DFT results

At the GLLB-SC level, SiPCl (P1) (-0.8% uniaxial strain along [001]) (remark: doubtful) shows a mean electron mass of 1.01 m_e.
At the PBE+rVV10L level, monoclinic Zr3GeO8 (C2/m, no. 12) shows a volume of 12.1 Å³/atom. Experiment gives Zr3GeO8 (I-42m) a volume of 10.91 Å³/atom (diffraction).